First-principles data

YIrCoSi2 (space group I-4m2); HSE06; volume: 15.4 Å³/atom
GaAl2P2Sb (space group I-4m2), at 3 GPa; PET-OMat-S (machine-learned potential); volume: 22.8 Å³/atom
NiAs-type magnesium selenide (space group P6_3/mmc), +0.75% isotropic strain within the (0001) plane; PBEsol; volume: 20.5 Å³/atom
InGa4AlSb6 (space group P3m1); r2SCAN+D3(BJ)+SOC; volume: 29.5 Å³/atom
Mg2RuGa3 (space group R-3m), -1% isotropic strain within the (0001) plane; SevenNet-l3i5 (machine-learned potential); volume: 16.6 Å³/atom
ZrReSi (space group P-62m); MACE-MPA-0 (machine-learned potential); volume: 16.2 Å³/atom
tellurium disulfide (space group R-3m), -1% isotropic strain within the (0001) plane; PET-OMAD-S+D3(BJ) (machine-learned potential) (remark: doubtful: it relaxed to a cell whose proportions differ from the given one's by over 8%); volume: 22.3 Å³/atom
BaAgSeF (space group P4/nmm); r²SCAN; volume: 22.4 Å³/atom
Cu2GaBS4 (space group I-4), under uniaxial strain of +1.5% in the [100] direction; rev-vdW-DF2; volume: 16.5 Å³/atom
LaScO2Te (space group I4mm); SCAN+rVV10; volume: 19.1 Å³/atom
Na2Cu2SnTe4 (space group C2/m); MACE-MPA-0 (machine-learned potential); volume: 27.7 Å³/atom
TiZrTaS6 (space group P3m1); BEEF-vdW (remark: doubtful: it relaxed to a cell whose proportions differ from the given one's by over 8%); volume: 22.2 Å³/atom
RbTaSe2 (space group P-6m2); PBEsol; volume: 22.9 Å³/atom
RuAl4 (space group P-6m2); MS1; volume: 15.5 Å³/atom
uranium nitride bromide (space group P4/nmm); PBEsol; volume: 20.4 Å³/atom; vs experiment: volume = 20.61 Å³/atom (diffraction)
AlZrZn2 (space group Amm2); LDA; volume: 16.1 Å³/atom